Calculations on SnGe₂O₆ in C2/c, monoclinic with DD-r2SCANH with spin-orbit coupling yield a computed bandgap energy of 5.92 eV. With r2SCANh, we obtain for scheelite-type lead(II) tungstate in I4₁/a, tetragonal a computed bandgap energy of 4.39 eV. In the lab, it shows a band gap of 3.9 eV (scheelite). Calculations on Fe₂MnGe₃ in Cmmm, orthorhombic with DFT-r2SCAN yield a computed bandgap energy of 0.00 eV. Calculations on V₄MgO₁₀ in P1̄, triclinic with r2SCAN+U yield a computed bandgap energy of 1.14 eV. Calculations on GeSi₃O₈ in P3₂21, trigonal with G0W0 with spin-orbit coupling yield a computed bandgap energy of 8.85 eV. Calculations on BaSr2Ti2O7 in I4/mmm with DFT-HSE06 yield a computed bandgap energy of 3.38 eV. With DFT-HSE06, we obtain for Zn2SnO4 in P4122 a computed bandgap energy of 3.28 eV. With DFT-HSE06, we obtain for potassium ditelluride in P6₃/mmc, hexagonal a computed bandgap energy of 1.46 eV. Calculations on Sn₂Nb in Fddd, orthorhombic with DFT-r2SCAN yield a computed bandgap energy of 0.00 eV. In the lab, it shows a band gap of 0 eV (a metal, no gap). Calculations on SrCaCoN2 in C2/m with DFT-HSE06 yield a computed bandgap energy of 1.81 eV. Calculations on PdY₂BaO₅ in P4/mbm, tetragonal with DFT-HSE06 yield a computed bandgap energy of 3.91 eV. Calculations on In₂Mg₃S₆ in R3, rhombohedral with DD-r2SCANH with spin-orbit coupling yield a computed bandgap energy of 3.48 eV.